Formula	Symmetry	Case	measured	Theory	Remark	Result
ordered W₀.₅Mo₀.₅N	P3m1, trigonal	neutral Mo vacancy (site 1 of 2), (0001)-oriented, in-plane biaxial strain of -2%, supercell size 32 atoms	-	PBE	-	density of states within about 0.4 eV of the Fermi energy 0.339 states/eV per atom
HfN	P63/mmc	(10-10) surface, 8.1 Å film	HfN (Fm-3m): work function = 3.7 eV	PBEsol	-	E_vac − EF 3.80 eV
hexagonal close-packed Al	-	(101̄0) surface plane, slab thickness = 14.8 Å	Al (Fm-3m): work function = 4.28 eV (clean metal electrode)	PBEsol	-	E_vac − EF 4.28 eV
hcp Mg	P63/mmc	-	volume = 23.79 Å³/atom (diffraction)	PBE	-	average volume per atom 22.9 A^3/atom
ordered K₀.₅Rb₀.₅Au	Fm3̄m, cubic	neutral Rb on the K site, 32-atom cell, chemical potentials of the pure elements	-	SevenNet-l3i5 (machine-learned potential)	-	energy of formation 0.03 eV
YBiSbO₄Br	I4/mmm, tetragonal	-	-	PBEsol	-	theoretical density 7.147 g/cm³; nearest-neighbor distance averaged over all atoms 2.320 Å; a-axis lattice constant 5.401 Å; c-axis length 17.96 Å; mean nearest-neighbour (NN) distance of bismuth for a coordination number of 4 2.268 Å; mean nearest-neighbour (NN) distance of antimony for a coordination number of 4 2.122 Å
hexagonal diamond Si	-	(0001) surface plane, 6.3 Å thick hydrogen-passivated film	-	HSE06@PBE	-	ionisation energy 5.10 eV
tantalum vanadium nitride (TaVN₂)	P6̄m2, hexagonal	-	-	PBEsol	doubtful	density of states within about 0.2 eV of the Fermi energy 0.090 states/eV per atom
TiAuCu2	P4/mmm	-	-	PET-OMat-S (machine-learned potential)	-	E_f -0.11 eV atom⁻¹
hexagonal TaSi₂	-	-	formation enthalpy = -119.3 kJ/mol (hexagonal)	PBEsol	-	E_f -0.58 eV atom⁻¹
ordered WSe₁.₅S₀.₅	Cm, monoclinic	-	-	LDA	-	computed min. direct gap 1.422 eV
CaFI	P63/mmc	-	-	r2SCAN+D3(BJ)	doubtful: it includes the strain energy of another functional's geometry	E_f -2.95 eV atom⁻¹
barium strontium tin oxide (Ba₂SrSn₃O₉)	P3̄m1, trigonal	-	-	r²SCAN	-	theoretical density 6.861 g/cm³; nearest-neighbor distance averaged over all atoms 2.222 Å; a-axis lattice constant 5.819 Å; c-axis length 7.119 Å; mean nearest-neighbour (NN) distance of barium for a coordination number of 12 2.917 Å; mean nearest-neighbour (NN) distance of strontium for a coordination number of 12 2.891 Å
CsKRb2Zr2F12	P3m1	-	-	PBEsol	-	electron effective mass m* 3.31 m_e
ScGeSbTe₄	R3m, rhombohedral	Mg atom occupying a Sb lattice site, 1/4 substitution	-	r²SCAN	-	density of states within about 0.4 eV of the Fermi energy 0.111 states/eV per atom
WSiC₂	P6₃mc, hexagonal	neutral interstitial Si, 32-atom cell, chemical potentials of the pure elements	-	PET-OMat-S (machine-learned potential)	-	energy of formation 1.22 eV